When Zr2SbS in R3m (in the unit cell of Ti2SbS) is calculated with OFR2, the average DOS within approximately ±0.2 eV of the Fermi level is 0.475 states/eV per atom and the average Fermi velocity is 5.901 10⁵ m/s.

We ran vdW-DF on K2Li2TiSe4 in C222 and found that its V/N is 29.2 Å³/atom.

We ran r2SCAN+D3(BJ) on Te2Se in Pnnm and found that its V/N is 33.0 Å³/atom.

We ran GGA-PBEsol on LaRhF6 in R-3 and found that its lowest Γ-point phonon frequency excluding acoustic modes (imaginary reported as negative) is 74.98 cm⁻¹, its average ε_∞ is 2.693 and its orientationally averaged refractive index in the long-wavelength limit is 1.641.

We ran BEEF-vdW on NaLi3Cl3Br in Pm-3m and found that its V/N is 19.7 Å³/atom.

When PtPdAgSi in P4mm is calculated with DFT-LDA, the E_f is -0.41 eV/atom.

When InAl2P2As in I-4m2 is calculated with SG4, the lowest Γ-point phonon frequency excluding acoustic modes (imaginary reported as negative) is 75.11 cm⁻¹, the average ε_∞ is 9.589 and the orientationally averaged refractive index in the long-wavelength limit is 3.096.

When rocksalt tantalum(II) oxide is calculated with SevenNet-0 (machine-learned potential), the V/N is 11.4 Å³/atom. In experiments on it, the volume is 10.81 Å³/atom (diffraction).